How well do first-principles methods describe C14H26N4 (P-1)?

### Volume
| source | value | notes |
|---|---|---|
| r2SCAN+rVV10 | 7.68 Å³/atom | calculated |
| lab | 8.18 Å³/atom | 150 K, diffraction |